Calculated properties

## L12 PtPd3 in Pm-3m
WC results
calculated band-gap energy: 0.00 eV

## CrB-type YGe, (001) in-plane biaxial strain of +1.6%
DFT (LDA) results
calculated band-gap energy: 0.00 eV
observed: unstrained YGe (Cmcm): band gap 0 eV (metallic, no gap)

## wurtzite magnesium telluride in No. 186
B1WC results
calculated band-gap energy: 3.29 eV
observed: band gap 3.49 eV (β, wurtzite, direct)

## In4AuAs5 in No. 44
DFT-HSE06 results
calculated band-gap energy: 0.00 eV

## Ca3Ti2O7 in No. 139
RS-DDH results
calculated band-gap energy: 3.80 eV
observed: Ca3Ti2O7 (Cmc21): band gap 3.94 eV (single crystal, 300 K, optical absorption)

## potassium ozonide in No. 4
HSE12 results
calculated band-gap energy: 0.00 eV

## CsRbSnBrCl3I2 in No. 5
DFT-r2SCAN results
calculated band-gap energy: 1.66 eV

## Ba3PtO4 in No. 139
DFT-HSE06 results
calculated band-gap energy: 2.97 eV

## TaNbWCu3 in No. 6
DFT-HSE06 results
calculated band-gap energy: 0.00 eV

## Cu2SnTe3 in No. 44, (001) in-plane biaxial strain of -1.6%
HSE12s results
remark: doubtful
calculated band-gap energy: 0.36 eV

## Ti4Cr in I4/m, +3% biaxial strain in the (001) plane
DFT-HSE06 results
calculated band-gap energy: 0.00 eV

## Ti2AlN MAX phase, uniaxial strain ε = -2% along [1-100]
PBEsol+DMFT results
calculated band-gap energy: 0.00 eV
observed: unstrained Ti2AlN (MAX phase, P63/mmc): band gap 0 eV (a metal, no gap)

## germanous oxide in No. 44
DFT (LDA) results
calculated band-gap energy: 2.00 eV

## K2Ca2I5Br in No. 1
DFT (LDA) results
calculated band-gap energy: 3.68 eV

## hafnium(IV) oxide in No. 12
DFT-HSE06 results
calculated band-gap energy: 6.59 eV
observed: HfO2 (phase not stated): band gap 5.8 eV (approximate value)

## HgTl2Cl2 in No. 139
PBE0-1/3 results
calculated band-gap energy: 4.13 eV

## Al3BP4 in No. 38, lattice parameters set to Ga3BP4 values
DFT-HSE06 results
calculated band-gap energy: 1.69 eV

## MgVI4 in No. 166
PBEsol+SOC results
calculated band-gap energy: 1.00 eV

## La6Al3Ga2Ge in No. 5
HSE03 results
calculated band-gap energy: 0.00 eV

## LaZrCo2Si2 in No. 164
DFT-HSE06 results
calculated band-gap energy: 0.00 eV

## KAgSe in P4/nmm, +3.6% shear strain between [001] and [110]
TASK results
calculated band-gap energy: 2.01 eV

## In3AlPSb3 in No. 38
DFT-PBEsol results
calculated band-gap energy: 0.00 eV

## HfTiMoPd in No. 216
AM05 results
calculated band-gap energy: 0.00 eV

## Nb3Sb in No. 223, (110) in-plane biaxial strain of -1.2%
DFT-r2SCAN results
calculated band-gap energy: 0.00 eV
observed: unstrained Nb3Sb (Pm-3n): band gap 0 eV (a metal, no gap)